With PBE, we obtain for Cd₂SeTe (P3m1) ((0001) biaxial strain, ε = +1.5%) (remark: without LO-TO splitting) a highest zone-center phonon frequency of 162 cm-1. Calculations on R8 Si (R-3) (-1% biaxial strain in the (0001) plane) with SCC-DFTB (tight binding) (remark: without LO-TO splitting) yield a highest zone-center phonon frequency of 492 cm-1. As measured, unstrained Si (diamond, Fd-3m) has a highest zone-centre phonon of 520.2 cm⁻¹ (single crystal, 298 K, Raman scattering). Calculations on InB₃N₃As (P3m1) with GFN1-xTB (tight binding) (remark: without LO-TO splitting) yield a highest zone-center phonon frequency of 1451 cm-1. Calculations on B2 ErZn (Pm-3m) with PBEsol (remark: without LO-TO splitting) yield a highest zone-center phonon frequency of 142 cm-1. With SevenNet-0 (machine-learned potential), we obtain for MnPtSb (F-43m) (remark: without LO-TO splitting) a highest zone-center phonon frequency of 168 cm-1. Calculations on InGaTe₂ (I4/mcm) ((001) biaxial strain, ε = +3.6%) with PBEsol (remark: without LO-TO splitting) yield a highest zone-center phonon frequency of 219 cm-1. Calculations on MnPtNiGe (F-43m) with PBEsol (remark: without LO-TO splitting) yield a highest zone-center phonon frequency of 220 cm-1. Calculations on Sn₃MgO₄ (Amm2) ((001) biaxial strain, ε_∥ = +1.6%, ε_⊥ = 0) with PBE+D3(BJ) (remark: without LO-TO splitting) yield a highest zone-center phonon frequency of 540 cm-1. With PBEsol, we obtain for CaPd₅ (P6/mmm) ((0001) biaxial strain, ε_∥ = +1.6%, ε_⊥ = 0) (remark: without LO-TO splitting) a highest zone-center phonon frequency of 258 cm-1. With SevenNet-0 (machine-learned potential), we obtain for Tl₂KVF₆ (Fm3̄m) (remark: without LO-TO splitting) a highest zone-center phonon frequency of 494 cm-1. With Tersoff (force field), we obtain for wurtzite SiGe ((0001) biaxial strain, ε_∥ = -2.4%, ε_⊥ = 0) (remark: without LO-TO splitting) a highest zone-center phonon frequency of 478 cm-1. Measurements on Si0.5Ge0.5 (diamond-type random alloy, Fd-3m) find a highest zone-centre phonon of 490 cm⁻¹ (film, 300 K, Raman scattering). Calculations on FeCoB₂ (Pmn2₁) with PET-OMat-S (machine-learned potential) (remark: without LO-TO splitting) yield a highest zone-center phonon frequency of 731 cm-1. Calculations on Sr₃SnTi₂O₉ (P4/mmm) with MACE-MPA-0 (machine-learned potential) (remark: without LO-TO splitting) yield a highest zone-center phonon frequency of 751 cm-1. With PBE, we obtain for InGaNAs (Pmm2) (remark: without LO-TO splitting) a highest zone-center phonon frequency of 427 cm-1. With optB86b-vdW, we obtain for TiSi (Cmmm) ((010) biaxial strain, ε = +1%) (remark: without LO-TO splitting) a highest zone-center phonon frequency of 349 cm-1. Calculations on a freestanding sheet of WMoS₂Se₂ (both in-plane lattice constants changed by +1.6%) with GFN1-xTB (tight binding) (remark: without LO-TO splitting) yield a highest zone-center phonon frequency of 395 cm-1.